trigonal K2TiCl6 (potassium hexachlorotitanate) (P-3m1) by r2SCAN+SOC → formation energy -2.07 eV/atom [measured: K2TiCl6 (Fm-3m): formation enthalpy = -1761 kJ/mol (powder, 298.15 K, National Bureau of Standards evaluation of thermochemical measurements)]
hexagonal Ag1 Ga5 Sc3 (P-62m) by r2SCAN+D3(BJ) → formation energy -0.62 eV/atom
monoclinic Bi1 Br1 Mg1 S2 (C2/m) by DFT-LDA → formation energy -1.08 eV/atom
hexagonal Cu2 Ga3 Sr1 (P6/mmm) by GGA-PBEsol → formation energy -0.33 eV/atom